First-principles data

| Crystal | Space group | Case | experimental value | Theory | Remark | Result |
|---|---|---|---|---|---|---|
| trigonal CoNi<sub>3</sub>GeSi | P3m1 | - | - | GGA-PBEsol | - | c-axis resistivity–mean free path product 20.31 10⁻¹⁶ Ω m² |
| monoclinic CoAu<sub>2</sub>Cu | C2/m | - | - | GGA-PBEsol | - | unit cell dimension a 8.679 Å; unit-cell edge length b 2.757 Å; unit-cell edge length c 4.927 Å; D<sub>calc</sub> 14.77 g cm⁻³; mean nearest-neighbor separation 2.667 Å; lattice parameter β (conventional cell) 99.94 degrees |
| tetragonal InGa<sub>4</sub>As<sub>5</sub> | I-4 | - | - | GGA-PBEsol | doubtful: the gap is so narrow that the bands may be inverted | orientationally averaged effective hole mass (harmonic average) 0.042 m_0 |
| monoclinic Na<sub>2</sub>CuF<sub>4</sub> | P2<sub>1</sub>/c | ε<sub>biax</sub> = +0.75% in the (100) plane | - | GGA-PBEsol | doubtful | electron band mass 4.32 m_0 |
| monoclinic Hf<sub>2</sub>TiS<sub>3</sub>Se<sub>3</sub> | Cm | ε<sub>biax</sub> = +0.75% in the (001) plane | - | r2SCAN+D3(BJ) | - | unit cell dimension a 18.95 Å; unit-cell edge length b 3.647 Å; unit-cell edge length c 5.971 Å; D<sub>calc</sub> 5.939 g cm⁻³; mean nearest-neighbor separation 2.528 Å; shortest Hf–neighbor distance in the first coordination shell 2.529 Å |
| orthorhombic HfSi | Cmmm | same cell size and shape as TiSi | - | r²SCAN | - | softest optical mode frequency at q = 0 (negative if unstable) 170.2 cm^-1 |
| cubic Mg<sub>2</sub>TlGa | F-43m | - | - | PBEsol+D3(BJ)-ATM | doubtful | mean Fermi velocity ⟨v<sub>F</sub>⟩ 10.01 10⁵ m/s |
| hexagonal MoP | P6<sub>3</sub>/mmc | +1.5% [1-100] uniaxial strain | - | GGA-PBEsol | - | average transverse strain -0.368 % |
| rhombohedral PtNiCu<sub>3</sub> | R3m | ε<sub>biax</sub> = +3% in the (0001) plane | - | GGA-PBEsol | - | magnetic moment per atom 0.08 μB per atom |
| FeB-type TiSi | - | - | a = 6.55, b = 3.64, c = 4.99 Å (published cell of synthetic TiSi, on the paper's own axes), density 4.21 g/cm³ (X-ray) | GGA-PBE | - | unit cell dimension a 6.534 Å; unit-cell edge length b 3.647 Å; unit-cell edge length c 5.006 Å; D<sub>calc</sub> 4.230 g cm⁻³; mean nearest-neighbor separation 2.486 Å; shortest Si–neighbor distance in the first coordination shell 2.406 Å |
| tetragonal WN | I4/mmm | ε<sub>biax</sub> = -1.2% in the (001) plane | - | LAK | - | calculated energy gap 0.00 eV |
| trigonal TiCrN<sub>2</sub> | P3m1 | -0.75% [0001] uniaxial strain | - | GGA-PBE | - | atomic volume 11.5 Å^3/atom |